First-principles data

CuMgVO4 [Cmcm, no. 63]
functional: derived from HSE06, and from the study of doping limits (r2SCAN, against HSE06's band edges)
Fermi energy range ΔEF between the two doping limits: 1.06 eV

Ti2Si [I4/mcm, no. 140], (001)-oriented surface
functional: r2SCAN
workfunction: 4.4 eV

Sn2Te5 [P1, no. 1]
functional: r2SCAN+rVV10
volume: 34 A^3/atom

Ba2PdCu [R3m]
functional: r2SCAN
density: 4.95 g/cc
decomposition energy (negative if stable): 8 meV atom⁻¹
cohesion energy: 3.35 eV/atom
Fermi-level density of states: 0.92 per eV per atom

La6MoO12 [R-3, no. 148], (21-31)-oriented surface
functional: r2SCAN
ionization potential (IP): 5.5 eV

SrSmAl3O7 [Cmm2, no. 35], (111)-oriented surface
functional: r2SCAN
remark: may be polar
surface energy per unit area: 1.4 J m⁻²

Ta2VC2 [R-3m, no. 166], dilute solid solution of oxygen
functional: r2SCAN
solution energy of O on the C site: -2.83 eV
enthalpy of solution of O substituting for C at the solubility limit: 1.32 eV
relaxation volume of O on the C site: 0.4 Å3

Cs2NaGdI6 [Fm-3m, no. 225]
functional: r2SCAN
remark: the magnetic order is undecided
net magnetization: 0.7 Bohr magnetons per atom

Sn2NbAsP6O24 [R3, no. 146], (01-12)-oriented surface
functional: r2SCAN
remark: may be polar
surface energy per unit area: 1.0 J m⁻²

MoAlGe [P3212], (11-21) surface
functional: r2SCAN
surface energy per unit area: 1.9 J m⁻²

Zr5Ti7O24 [Pc], interstitial Ag
functional: r2SCAN, against HSE06's band edges
donor transition level below the conduction band minimum: 0.64 eV
EA − EV: 4.20 eV
min(ET − EV, EC − ET) for the deepest defect level: 2.04 eV

Cu2HgGeSeS3 [Cm, no. 8], (11-1)-oriented surface
functional: r2SCAN
surface energy per unit area: 0.4 J m⁻²

NdBiOS2 [P4/nmm, no. 129], (001)-oriented surface
functional: r2SCAN+rVV10
surface energy per unit area: 0.3 J m⁻²

BaTe2F10 [C2/c, no. 15]
functional: HSE06 with spin-orbit coupling
calculated bandgap: 6.5 eV

Mn3In2Cl8 [C2/m, no. 12]
functional: r2SCAN+U+rVV10
bulk modulus B0: 22 GPa

BaPd5 [P6/mmm, no. 191], (21-32)-oriented surface
functional: r2SCAN
workfunction: 3.8 eV

NbFeAl [Amm2], double counting: fixed, kelvin: 600, wavelength: 633
functional: r2SCAN+DMFT at 600 K with a fixed double counting, paramagnetic, from the conductivity under 0.5 eV
effective plasma frequency ωp from the DMFT optical spectral weight below 0.5 eV: 4.04 eV

Ba2CaO3 [P-3m1, no. 164], Cu interstitial (Cu_i)
functional: a hydrogen-like model (on r2SCAN's band mass)
remark: a hydrogen-like estimate
donor transition level below the conduction band minimum: 0.01 eV

Pr2GaSe [Cmcm, no. 63]
functional: HSE06
remark: 4f levels left out
calculated bandgap: 0.0 eV

chalcopyrite MgSiN2 [I-42d, no. 122]
functional: r2SCAN
modulus of rigidity: 107 GPa
modulus of elasticity: 269 GPa
experimental value: MgSiN2 (Pna21): shear modulus 113 GPa (powder), Young's modulus 281 GPa (powder)

Sc6Pd7Al16 [Fm-3m]
functional: r2SCAN
remark: the magnetic order is undecided
maximum magnetic moment on an individual atom: 0.28 μB
μ_0M_s: 0.08 T
unsigned degree of spin polarisation at EF: 12 %
magnetic energy difference ΔE = E_other − EFM (lowest-energy other order): 0.0 meV per magnetic atom

Lu8Y7GaO24 [P-3m1]
functional: r2SCAN
modulus of rigidity: 61 GPa
modulus of elasticity: 162 GPa

Y2MgS3 [P-3m1, no. 164]
functional: r2SCAN
ΔEf: -2.0 eV/atom

Ti5In2Al [I4/mcm, no. 140]
functional: r2SCAN+rVV10
maximum magnetic moment on an individual atom: 0.84 μB
μ_0M_s: 0.00 T
unsigned degree of spin polarisation at EF: 0.00 %
magnetic energy difference ΔE = E_other − EFM (lowest-energy other order): -11 meV per magnetic atom

SrMnN2 [P21/c], neutral N vacancy
functional: r2SCAN
change in total supercell magnetisation on introducing a vacancy: 1 μB

Zr3GeO8 [I-42m, no. 121], (112)-oriented surface
functional: r2SCAN
surface energy per unit area: 1.5 J m⁻²

OsGa15Bi8P8 [C2, no. 5]
functional: r2SCAN+rVV10
density: 6.58 g/cc
decomposition energy (negative if stable): 173 meV atom⁻¹
cohesion energy: 3.33 eV/atom
Fermi-level density of states: 0.18 per eV per atom

KAuCd3 [Cmcm, no. 63], neutral missing Cd atom (V_Cd)
functional: r2SCAN
change in total supercell magnetisation on introducing a vacancy: 0.00 μB

Lu3Pt4 [R-3, no. 148], (3-2-12)-oriented surface
functional: r2SCAN
workfunction: 3.8 eV

GdIBr2 [C2/m, no. 12]
functional: r2SCAN+rVV10
calculated bandgap: 3.0 eV

V3MoO4(AsO4)4 [P2, no. 3]
functional: r2SCAN+rVV10
volume: 12 A^3/atom

CsAsSe2 [P21/c, no. 14]
functional: r2SCAN+rVV10
net magnetization: 0.0 Bohr magnetons per atom